First-principles data

formula; space group; case; theory; result; measured
K2RuSnH6; No. 225; -; HSE06; computed least direct gap 1.20 eV; -
Mg4V6N12Te; No. 217; -; r2SCAN; formation energy -1.00 eV/atom; -
WTe2I; No. 59; -; r2SCAN+rVV10; "plasma frequency along a 3.30 eV; plasma frequency along b 0.59 eV; plasma frequency along c 5.59 eV; highest plasma frequency of any direction 5.59 eV"; -
tetragonal FeSi2; -; -; r2SCAN; volume 12.2 Å³/atom; volume = 12.47 Å³/atom (diffraction)
In4AsP3; No. 186; -; HSE06; computed least direct gap 1.21 eV; -
Mg2HfZr3N6; C2/m; (10-1) surface; PBEsol; work function 2.41 eV; -
Pd3CuIn4; Im-3m; -; r2SCAN; "width of the hyperbolic range of photon energy 0.00 eV; chroma C* 6; lightness L* 80; redness a* 1; yellowness b* 5; least plasma energy over polarisations 7.44 eV"; -
Ni6TiO8; No. 225; -; r2SCAN+U+rVV10; "shear modulus 93 GPa; Young's modulus 239 GPa"; -